Computed values

[PBEsol] V3Pb (P63/mmc): volume = 15.7 Å³ per atom [experimental value: V3Pb (Pm-3n): volume = 15.04 Å³/atom (diffraction)]
[PET-MAD-S 1.6 (machine-learned potential)] WHfO4 (P21/c): volume = 11.9 Å³ per atom
[PBE] cubic tantalum (#229), +1.6% uniaxial deformation along [110]: volume = 18.4 Å³ per atom [experimental value: unstrained Ta (Im-3m): volume = 18.06 Å³/atom (diffraction)]
[LAK] trigonal MgZnAsCl (#156), at p = 4.5 GPa: volume = 22.2 Å³ per atom
[rev-vdW-DF2] monoclinic B6N5P (#8), under biaxial strain of -0.8% in the (001) plane: volume = 10.8 Å³ per atom
[PBEsol] orthorhombic silver nitrite (#44): volume = 13.3 Å³ per atom [experimental value: volume = 14.10 Å³/atom (diffraction)]
[PET-OMat-S (machine-learned potential)] tetragonal dimolybdenum nitride (#141), under biaxial strain of -1.5% in the (001) plane: volume = 11.9 Å³ per atom [experimental value: unstrained Mo2N (I41/amd): volume = 11.76 Å³/atom (diffraction)]
[MACE-MPA-0 (machine-learned potential)] tetragonal NaAgSe (#129), under biaxial strain of +0.75% in the (001) plane: volume = 22.5 Å³ per atom
[GFN1-xTB (tight binding)] alpha-Ti (P63/mmc), +2.4% biaxial strain in the (0001) plane: volume = 18.8 Å³ per atom [experimental value: unstrained Ti (P63/mmc): volume = 17.66 Å³/atom (diffraction)]
[PET-OMat-S (machine-learned potential)] trigonal SnSi2C3 (#156): volume = 12.4 Å³ per atom
[LDA] monoclinic NiPdGeSi (#6): volume = 13.5 Å³ per atom
[PBE] tetragonal Ga3As2Sb (#119): volume = 25.8 Å³ per atom